Computed values

crystal  symmetry  case  method  remark  result  lab value
Ga5AlP2As4  Pm  neutral Al-on-P antisite (next to 1 Al and 3 Ga), 24-atom cell  DFT-PBEsol  -  average displacement of first-nearest-neighbor atoms away from the defect site 0.106 angstrom; maximum change in position of a host atom 0.127 angstrom  -
Ti$_2$CrN$_3$  No. 71  -  DFT-PBEsol  -  volume 9.0 Å3/atom  -
GeSi$_5$N$_8$  No. 6  $\mathrm{Bi_{Si}}$ center (site 5 of 5), 1/15 substitution  r²SCAN+rVV10  doubtful: it includes the strain energy of another functional's geometry  energy of substitution 8.42 eV  -
Mg$_2$SnSiN$_4$  No. 7  $\mathrm{Va_{N}}^{0}$ center (site 1 of 4), supercell size: 32 atoms, reference: pure elements  r²SCAN+D3(BJ)  doubtful: it includes the strain energy of another functional's geometry  formation enthalpy 5.37 eV  -
GeSb$_2$SeTe$_3$  -  $\mathrm{Va_{Sb}}^{0}$ center (next to 3 Se and 3 Te) in a sheet, supercell size: 28 atoms, reference: pure elements  DFT-PBEsol  -  formation enthalpy 0.72 eV  -
Zr$_3$SSe$_5$  No. 8  -  PBE+D3(BJ)  -  formation enthalpy -1.40 eV/atom  -
CoAg  -  thin (11$\bar{2}$0)-oriented layer, ~8 Å thick ({110} of the parent cubic lattice), outermost Ag replaced by Rh  DFT-PBE  -  work function Φ 4.47 eV  -
hexagonal Y$_2$O$_3$  No. 164  -  DFT (r2SCAN)  -  volume 13.5 Å3/atom  Y2O3 (Ia-3): volume = 14.87 Å³/atom (diffraction)
WGeSi  C2/m  neutral W vacancy, 36-atom cell, from the pure elements  DFT-PBEsol  -  formation enthalpy 2.27 eV  -
Mn$_2$P$_2$S$_3$Te$_3$  No. 8  two-dimensional structure, 1-layer  rev-vdW-DF2  doubtful  work function Φ 5.10 eV  -
cinnabar CdTe  No. 152  (10$\bar{1}$0) surface plane, slab thickness = 5.2 Å  DFT-PBE  -  ionization energy 5.30 eV  CdTe (F-43m): ionisation energy = 5.72 eV
MnFe2Co2Ni7  P2/m  -  DFT (r2SCAN)  -  magnetic moment 1.46 Bohr magnetons per atom  -
W$_2$MoSi$_6$  No. 139  (110) surface plane, slab thickness = 4.5 Å  DFT-PBEsol  -  N(E) within ~0.2 eV of E$_F$ 0.691 states/eV per atom  -
GaAl$_2$Sb$_3$  No. 8  $\mathrm{Va_{Sb}}^{0}$ center (site 1 of 4), 36 atoms per supercell  WC  -  calculated HOMO-LUMO gap 0.000 eV  -
GaB$_3$N$_2$P$_2$  No. 8  -  PBE+D3(BJ)  doubtful: it includes the strain energy of another functional's geometry  formation enthalpy -0.20 eV/atom  -
BePdF6  R-3  (11-20) surface, 9.6 Å film  DFT-PBE  -  ionization energy 9.39 eV  -